DFT results

Crystal; Space group; Case; Functional; Remark; Result; measured
ScTlF6; No. 148; P = 20 GPa; mBJ; -; theoretical smallest valence-to-conduction band gap at the same k-point 6.704 eV; -
NbZrO4F; No. 17; -; GGA-PBEsol; -; θD^el 524.7 K; -
Na2CdSnBr6; R3; -; AM05; -; volume per atom 31.3 Å3/atom; -
SnTi3; No. 221; uniaxial strain ∥ [111]: +0.5%; rSCAN; doubtful; Fermi velocity averaged over the Fermi surface 1.882 10⁵ m/s; -
Hf4CN2; I-4m2; -; HSEsol; -; theoretical E_gap 0.00 eV; -
GaPd2Pt; No. 69; -; vdW-DF-cx; -; theoretical E_gap 0.00 eV; -
double perovskite NbScBa2O6; No. 225; -; DD-r2SCANH; -; theoretical E_gap 4.87 eV; -
fergusonite yttrium orthotantalate; No. 15; uniaxial strain ∥ [100]: +2%; PBE0; -; theoretical E_gap 6.60 eV; unstrained YTaO4 (C2/c): band gap 5.0 eV (transmittance)
Cu4Zn5; No. 139; -; GGA-PBEsol; -; B0 132 GPa; -
VTaSi4; No. 8; -; r²SCAN; -; volume per atom 15.0 Å3/atom; -
Rb3CsSe2; No. 115; -; PET-OMat-S (machine-learned potential); -; "elastic stiffness coefficient c44 4.39 GPa; Hill-averaged Poisson ratio 0.312; polycrystalline P-wave velocity 2.535 km s⁻¹; transverse elastic wave velocity in the polycrystal 1.324 km s⁻¹; θD^el 122.7 K"; -
In3AlN4; Amm2; -; revPBE0; -; theoretical E_gap 1.95 eV; -